Calculated properties

ZnPt (space group Pm$\bar{3}$m) by LDA -> DOS within ~0.2 eV of E$_F$ 0.450 states/eV per atom
cobalt metal (Co) (space group Fm$\bar{3}$m) by LDA -> DOS within ~0.2 eV of E$_F$ 1.096 states/eV per atom, mean Fermi velocity ⟨v$_F$⟩ 3.947 10⁵ m/s, spin polarisation of the electronic states near the Fermi level -73.54 %, modulus of rigidity (Hill average) 124.4 GPa, Young's modulus (Voigt–Reuss–Hill average) 323.1 GPa, elastic stiffness c11 368.3 GPa [measured: Young's modulus 199.7 GPa (β (fcc), 298 K), C11 225 GPa (298 K); Co (P63/mmc): shear modulus 76.5 GPa]
InTaSe$_4$ (space group P$\bar{6}$m2) by LDA -> DOS within ~0.2 eV of E$_F$ 0.829 states/eV per atom
NbWS2Se2 (space group P-6m2), at 0.5 GPa by r²SCAN -> DOS within ~0.2 eV of E$_F$ 0.432 states/eV per atom
FePtNi$_2$ (space group R$\bar{3}$m) by r2SCAN+rVV10 -> DOS within ~0.2 eV of E$_F$ 1.003 states/eV per atom, mean Fermi velocity ⟨v$_F$⟩ 3.430 10⁵ m/s, spin polarisation of the electronic states near the Fermi level -69.23 %, largest on-site spin moment 3.061 Bohr magnetons
Ga2AsSb (space group R3m), +4.5% uniaxial strain along [0001] by r²SCAN -> DOS within ~0.2 eV of E$_F$ 0.022 states/eV per atom, elastic strain energy 18.58 meV atom⁻¹, tension-positive uniaxial stress 5.003 GPa
Pb$_2$RuNbO$_6$ (space group P4/mmm) by r²SCAN -> DOS within ~0.2 eV of E$_F$ 0.223 states/eV per atom, spin polarisation of the electronic states near the Fermi level -82.40 %, largest on-site spin moment 0.871 Bohr magnetons
WTiO$_4$ (space group Cmmm), (010) plane strained biaxially by +2%, remaining dimensions unchanged by GGA-PBE -> DOS within ~0.2 eV of E$_F$ 0.692 states/eV per atom, elastic strain energy 16.00 meV atom⁻¹, average in-plane normal stress (+ tensile, − compressive) 11.34 GPa
Ge$_2$SbGaTe$_5$ (space group P3m1), (0001) plane strained biaxially by -2.4%, remaining dimensions unchanged by rev-vdW-DF2 (remark: doubtful) -> DOS within ~0.2 eV of E$_F$ 0.323 states/eV per atom, elastic strain energy 11.06 meV atom⁻¹
BaIrAgIn$_2$ (space group I4mm), +0.5% [110] uniaxial strain by GGA-PBEsol -> DOS within ~0.2 eV of E$_F$ 0.582 states/eV per atom, elastic strain energy 0.042 meV atom⁻¹, tension-positive uniaxial stress 0.188 GPa
ordered AlAs$_{0.5}$Sb$_{0.5}$ (space group Cm) by GGA-PBE -> DOS within ~0.2 eV of E$_F$ 0.357 states/eV per atom
InVTe$_4$ (space group P$\bar{6}$m2) by vdW-DF-cx -> DOS within ~0.2 eV of E$_F$ 0.782 states/eV per atom, spin polarisation of the electronic states near the Fermi level 6.03 %, largest on-site spin moment 1.346 Bohr magnetons